Computed values

1. ordered Mg0.8Zn0.2O, (100) film, ~13 Å slab cut parallel to the {211} planes of the cubic parent structure: HSE06@PBE electron affinity 3.88 eV
2. alpha′-Ag3In: SevenNet-0 (machine-learned potential) volume per atom 19.0 Å³/atom; vs measured: volume 17.79 Å³/atom (diffraction)
3. orthorhombic CrO4Ta(100) slab (No. 65), 6.5-Å-thick slab: PBE largest single-site spin moment (m_max) 2.588 Bohr magnetons
4. tetragonal Bi2O2Se (No. 139): LDA formation energy from the elements -1.22 eV per atom; vs measured: formation enthalpy -438 kJ/mol (give or take 0.035, at 298 K, from decomposition pressures)
5. Hf3S5Se (R3), sheet, 1 layer: r2SCAN directionally averaged hole effective mass (harmonic mean) 0.261 m_0
6. β-InSe (No. 194), sheet, 1L: PBE+D3(BJ) electron affinity 4.33 eV; vs measured: InSe (layered, R3m): electron affinity 4.45 eV (few layers)
7. tetragonal O4SnTi (No. 119), Sb at the Sn position (Sb_Sn), on 1 of 5 sublattice sites: PBE (remark: doubtful: the moment doesn't fit the electron count, so bands are partly filled on this k-mesh) total magnetization of the cell 0.703 Bohr magnetons, largest single-site spin moment (m_max) 0.132 Bohr magnetons
8. orthorhombic MoNbSe8W2 (No. 25): PBE+D3(BJ) length of lattice vector a 3.314 Å, b 12.62 Å, lattice parameter c 5.742 Å
9. triclinic HfO8W3 (No. 1): PBE ρ 11.01 g/cm^3, mean nearest-neighbor separation 2.048 Å, length of lattice vector a 4.800 Å, b 5.003 Å, lattice parameter c 5.551 Å, average nearest-neighbor distance around Hf (CN = 7) 2.136 Å
10. monoclinic As4Na4PdPt (No. 12): PBE length of lattice vector a 13.60 Å, b 5.979 Å, lattice parameter c 5.738 Å, ρ 4.934 g/cm^3, mean nearest-neighbor separation 2.733 Å, β angle of the conventional unit cell 90.77 °
11. InPbTe2 (R-3m), Sn substituting for In, 1 in 7: PBE (remark: doubtful) DOS within ~0.4 eV of E_F 0.427 states/eV per atom
12. tetragonal HfO8Si2Zr (No. 119): r2SCAN calculated VBM–CBM gap 5.52 eV
13. InGa3O6 (Cm), P substituting for O (site 6 of 6), 1 in 18: r2SCAN length of lattice vector a 12.81 Å, b 3.183 Å, lattice parameter c 6.031 Å, mean dopant–neighbour distance over the 3 closest atoms 2.285 Å, volumetric strain based on volume per atom 5.500 %
14. tetragonal CSi3 (No. 115), Co at the Si position (Co_Si) (next to 2 C), on 1 of 24 sublattice sites: PBEsol energy of substitution -0.95 eV
15. monoclinic ordered HgS0.5Se0.5(010) slab (No. 8), 6.4-Å-thick slab: PBEsol ionization potential 5.66 eV
16. tetragonal GeHf4O16SiSn2 (No. 115): PW91 (remark: doubtful: it includes the strain energy of another functional's geometry) alloy formation enthalpy from the I-4m2 parent compounds Hf2SnSiO8 and Hf2SnGeO8 1.050 meV atom⁻¹
17. monoclinic BiSb3Se3Te3 (No. 8), sheet, 1L: PBE+D3 formation energy from the elements -0.16 eV per atom
18. trigonal ordered Cd0.5Zn0.5Te (No. 156), neutral vacant Zn site (Va_Zn), 36-atom cell, μ_i = μ_i(pure element): PBEsol energy of formation 2.12 eV
19. monoclinic ordered TiGe0.5Si1.5(100) slab (No. 5), 6.3-Å-thick slab: PBE electron work function 4.22 eV
20. trigonal Al2C2Hf3W (No. 156): PBEsol DOS within ~0.4 eV of E_F 0.349 states/eV per atom
21. rock-salt SnTe (No. 225): SevenNet-l3i5 (machine-learned potential) volume per atom 33.0 Å³/atom; vs measured: volume 31.55 Å³/atom (diffraction)
22. hexagonal BN (No. 187): rev-vdW-DF2 polycrystalline shear modulus in the Voigt-Reuss-Hill approximation 96.24 GPa, Young's modulus (Voigt–Reuss–Hill average) 235.0 GPa, single-crystal elastic constant C11 889.1 GPa, single-crystal elastic constant C12 201.7 GPa, single-crystal elastic constant C13 -0.59 GPa, single-crystal elastic constant C33 36.76 GPa; vs measured: BN (cubic (c-BN), F-43m): shear modulus 405 GPa; BN (α, P63/mmc): Young's modulus 84.83 GPa (ceramic, 298 K, hot-pressed, parallel to pressing direction)
23. RbLaCl4 (R-3m), (11-20) surface, 10.2 Å film: PBE0@PBE ionization potential 8.25 eV
24. bcc Fe(001) slab (No. 229), 14.2-Å-thick slab: PBE electron work function 3.90 eV; vs measured: work function 4.4 eV ((001) face, approximate value)
25. trigonal AsBrCd2 (No. 156), neutral vacant Br site (Va_Br), 36-atom cell, μ_i = μ_i(pure element): PBEsol energy of formation 2.46 eV
26. cubic BaO6SrTiZr (No. 216): PBEsol polycrystalline shear modulus in the Voigt-Reuss-Hill approximation 101.0 GPa, Young's modulus (Voigt–Reuss–Hill average) 253.7 GPa, ω_max(Γ) of the simulation cell 810.1 cm^-1, ν_VRH 0.256, longitudinal sound velocity v_l (polycrystalline) 7.299 km s⁻¹, polycrystalline shear wave velocity 4.182 km s⁻¹
27. rhombohedral CaMg(11-20) slab (No. 166), 11.1-Å-thick slab: PBE surface energy γ 0.48 J m⁻²
28. monoclinic CO6Si2 (No. 5), neutral vacant O site (Va_O) (site 3 of 3), 36-atom simulation cell: PBEsol largest displacement of a host atom 0.607 Å
29. monoclinic As2Ga5PSb2 (No. 8), neutral As on the Ga site (As_Ga) (site 3 of 5), 30-atom cell, μ_i = μ_i(pure element): MACE-MPA-0+D3(BJ) (machine-learned potential) energy of formation 1.21 eV
30. rock-salt AgCl (Fm-3m), (001) surface, 16.3 Å film: r2SCAN electron affinity 4.16 eV; vs measured: AgCl (Fm-3m): electron affinity 3 eV
31. Ge2SbGaTe5 (P3m1), neutral Ge-on-Te antisite (next to 3 Sb), 36-atom cell: rev-vdW-DF2 DOS within ~0.4 eV of E_F 0.374 states/eV per atom
32. NbSe2Br2 (C2/m): PBE calculated VBM–CBM gap 0.56 eV